DFT results

DFT (r2SCAN) gives Mo2MgCuN3 (space group R-3m, #166) a volume of 10.3 Å³ per atom.
DFT (r2SCAN) gives MgBe4CN2 (space group R-3m) a volume of 7.3 Å³ per atom.
HSEsol gives TaCs2NBr4 (space group P4mm, #99) a volume of 34.6 Å³ per atom.
DFT (r2SCAN) gives C49 ZrSi2 a volume of 16.7 Å³ per atom. As measured, it has a volume of 16.79 Å³/atom (diffraction).
r2SCAN+rVV10 predicts that GeTaS4 (space group Amm2, #38) has a volume of 22.1 Å³ per atom.
HSE06+D3 gives In2Tl4Se5 (space group P31m, #157) a volume of 30.3 Å³ per atom.
DFT (r2SCAN) gives ZnAg3O2 (space group P31m, #157) a volume of 14.2 Å³ per atom.
DFT (r2SCAN) predicts that Ga2InLaO6 (space group Ibca, #73) has a volume of 12.7 Å³ per atom.
HSE06+D3 predicts that PdFe2S4 (space group P2_1/c, #14) has a volume of 18.9 Å³ per atom.
DFT (r2SCAN) gives Ru4Co3KO12 (space group P-1, #2) a volume of 11.7 Å³ per atom.
r2SCAN+rVV10 gives GaGeBi2 (space group P-3m1, #164) a volume of 30.3 Å³ per atom.
r2SCAN+rVV10 gives RuIr2O7 (space group Immm) a volume of 11.4 Å³ per atom.
DFT (r2SCAN) predicts that K3CS3Cl (space group R-3c) has a volume of 27.6 Å³ per atom.
r2SCAN+rVV10 gives CdScCeH7 (space group P-1, #2) a volume of 10.4 Å³ per atom.
r2SCAN+rVV10 gives NbAlInSe5 (space group P6_3mc, #186) a volume of 24.6 Å³ per atom.
r2SCAN+rVV10 predicts that SnAlInO4 (space group C2/m, #12) has a volume of 13.5 Å³ per atom.
r2SCAN+rVV10 gives CuHfSnO5 (space group P3m1) a volume of 12.5 Å³ per atom.
r2SCAN+rVV10 predicts that ZrAs2Se5 (space group C2/m, #12) has a volume of 25.1 Å³ per atom.
r2SCAN+rVV10 gives Ba5Sb4 (space group Cmce, #64) a volume of 40.7 Å³ per atom.
DFT (r2SCAN) gives TiMn3N3 (space group P4/nmm, #129) a volume of 10.2 Å³ per atom.
DFT (r2SCAN) predicts that YRuVO6 (space group P-1) has a volume of 12.0 Å³ per atom.
r2SCAN+rVV10 gives Bi3Pd5Sc2 (space group P4/mmm, #123) a volume of 22.1 Å³ per atom.
DFT-PBEsol predicts that WFeSi (space group F-43m) has a volume of 13.8 Å³ per atom.
r2SCAN+rVV10 gives monoclinic InSe a volume of 26.6 Å³ per atom.
r2SCAN+U+rVV10 gives Ru2Cr2O11 (space group R32, #155) a volume of 12.8 Å³ per atom.
DFT (r2SCAN) predicts that Al5MnNb2 (space group P4/nmm, #129) has a volume of 15.8 Å³ per atom.
DFT (r2SCAN) gives InPd8Ni4Sc3 (space group I4/mmm, #139) a volume of 14.7 Å³ per atom.
HSE06+D3 predicts that Bi4As2S3 (space group C2/m) has a volume of 25.3 Å³ per atom.
DFT (r2SCAN) predicts that MnP2 (space group Pnnm, #58) has a volume of 13.6 Å³ per atom.
DFT (r2SCAN) gives CuHfVO5 (space group P1) a volume of 10.6 Å³ per atom.
r2SCAN+U predicts that VSc3O6 (space group R-3, #148) has a volume of 11.5 Å³ per atom.
r2SCAN+rVV10 gives AlLa2Se5 (space group Pm, #6) (no spin) a volume of 26.1 Å³ per atom.